Simulation summary

| crystal | space group | system | measured | method | remark | result |
|---|---|---|---|---|---|---|
| NaLiTaNbO6 | R3 | +1.2% uniaxial strain along [0001] | - | PBE | doubtful | direction-averaged hole mass mh (harmonic mean) 3.640 m0 |
| Sc2GaAlO6 | Cm | +2.4% biaxial strain in the (100) plane | - | PBEsol | - | E(ε) − E(0) 7.064 meV atom⁻¹; average in-plane stress (tensile positive) 4.392 GPa |
| rhombohedral Sb | R-3m | +1% biaxial strain in the (0001) plane, other dimensions held | - | PBEsol | doubtful: the k-mesh, or the interpolation on it, may be too coarse | D(E) averaged from about 0.2 eV below to about 0.2 eV above EF 0.064 states/eV per atom |
| NbW2MoSe8 | Pmm2 | - | - | PBE+D3(BJ) | - | lattice constant a 3.317 Å; cell length b 12.63 Å; c-axis lattice parameter 5.747 Å; density 8.191 g/cm3; mean nearest-neighbour distance 2.540 Å; shortest bond length from Se to its first coordination sphere 2.532 Å |
| In3GaTe2Se2 | P3m1 | +2.4% biaxial strain in the (0001) plane | - | PET-OMAD-S+D3(BJ) (machine-learned potential) | - | E(ε) − E(0) 7.362 meV atom⁻¹; average in-plane stress (tensile positive) 1.614 GPa |
| Hf3TiS8 | P2/m | - | - | LDA | doubtful: the gap is so narrow that the bands may be inverted | direction-averaged hole mass mh (harmonic mean) 0.540 m0 |
| PbCdS2 | P3m1 | - | - | PBEsol | - | effective mass of electrons 0.39 m0 |
| 2H-SnS2 | P-3m1 | -0.8% biaxial strain in the (0001) plane | unstrained SnS2 (hexagonal, P-3m1): band gap 2.22 eV (300 K) | GW (G0W0 from PBE) | - | computed bandgap 2.15 eV |
| BiAlO3 | R3m | at 2.5 GPa | BiAlO3 (perovskite, R3c) at ambient pressure: density 8.201 g/cm³ (from unit-cell volume) | PBE | - | density 8.341 g/cm3; mean nearest-neighbour distance 1.954 Å; minimum Bi–neighbor distance d_min 2.285 Å |
| BaSrHf2O6 | I-42m | +2% biaxial strain in the (110) plane, other dimensions held | - | PBEsol0 | - | computed minimum direct energy gap 5.828 eV |
| MgZn3S4 | P3m1 | -0.75% biaxial strain in the (0001) plane | - | PBEsol | - | relative change in the (0001) interplanar spacing 0.506 % |
| TiWO5 | Amm2 | - | - | PET-OMat-S (machine-learned potential) | - | V/N 13.4 Å^3/atom |
| CoPd2Au2Cu | Pm | -1% biaxial strain in the (001) plane | - | PBE | doubtful | D(E) averaged from about 0.2 eV below to about 0.2 eV above EF 0.862 states/eV per atom |
| SbNbC2 | - | sheet, -1.2% uniaxial strain in its plane, at right angles to a shortest lattice vector | - | GLLB-SC | - | computed bandgap 1.36 eV |
| PdPt3SiGe3 | Pm | -1.5% biaxial strain in the (001) plane | - | PET-OMAD-S (machine-learned potential) | - | V/N 15.5 Å^3/atom |
| WMo6 | R-3 | -3% biaxial strain in the (0001) plane, other dimensions held | - | PBEsol | - | mean nearest-neighbour distance 2.640 Å; shortest bond length from Mo to its first coordination sphere 2.639 Å; maximum first-shell bond length around molybdenum 2.716 Å |
| Mn3Sn | P6_3/mmc | +0.8% biaxial strain in the (0001) plane | - | PBEsol | doubtful | D(E) averaged from about 0.2 eV below to about 0.2 eV above EF 0.975 states/eV per atom; spin polarisation near the Fermi level 15.57 % |
| TiSi | Cmmm | - | - | LDA | - | V/N 13.8 Å^3/atom |
| CaTiCd4Sb4 | P2/m | +2.4% uniaxial strain along [010] | - | rSCAN | - | D(E) averaged from about 0.2 eV below to about 0.2 eV above EF 0.149 states/eV per atom; spin polarisation near the Fermi level 51.91 %; max. atomic spin moment ms 1.397 μB |
| Si5C4Sn | R3m | at 15 GPa | - | PBEsol | - | D(E) averaged from about 0.2 eV below to about 0.2 eV above EF 0.264 states/eV per atom |
| HgF2 | P42/mnm | - | - | PBEsol | doubtful | mean nearest-neighbour distance 2.038 Å; lattice constant a 4.956 Å; c-axis lattice parameter 4.169 Å; avg. NN distance at the Hg site (6 neighbors) 2.378 Å |
| InGaS2 | P-6m2 | - | - | PBEsol+D3(BJ)-ATM | - | V/N 22.6 Å^3/atom |
| Ge4As2BrI | Cm | - | - | PBEsol | doubtful | D(E) averaged from about 0.2 eV below to about 0.2 eV above EF 0.053 states/eV per atom |
| Li2AgSb | F-43m | - | volume 17.83 Å³/atom (diffraction) | PET-OMat-S (machine-learned potential) | - | V/N 18.5 Å^3/atom |
| AlB5N6 | P3m1 | - | - | r2SCAN+D3(BJ) | - | lattice constant a 2.555 Å; c-axis lattice parameter 21.96 Å; density 2.208 g/cm3; mean nearest-neighbour distance 1.514 Å |
| CdZn5O6 | P3m1 | - | - | HSE06@PBE | - | computed minimum direct energy gap 1.780 eV |
| Cu2FeGeTe4 | I-42m | at 4 GPa | - | PBEsol | - | D(E) averaged from about 0.2 eV below to about 0.2 eV above EF 0.466 states/eV per atom; spin polarisation near the Fermi level -36.15 %; max. atomic spin moment ms 2.674 μB |
| Mn2ZrTiO6 | R3 | +0.5% uniaxial strain along [1-100] | - | PBE+U | - | max. atomic spin moment ms 4.530 μB |
| PtNiGe2 | P2_1/m | -0.75% biaxial strain in the (001) plane | - | MACE-MPA-0 (machine-learned potential) | - | V/N 15.4 Å^3/atom |
| AgInSn | Cm | -1% biaxial strain in the (010) plane | - | PBE | doubtful | Fermi velocity averaged over the Fermi surface 10.23 10⁵ m/s; E(ε) − E(0) 1.142 meV atom⁻¹ |
| AlGa | Pnma | - | - | PBE | - | V/N 18.6 Å^3/atom |
| Ga3P2As | P3m1 | at 6 GPa | - | PBEsol | - | V/N 19.6 Å^3/atom |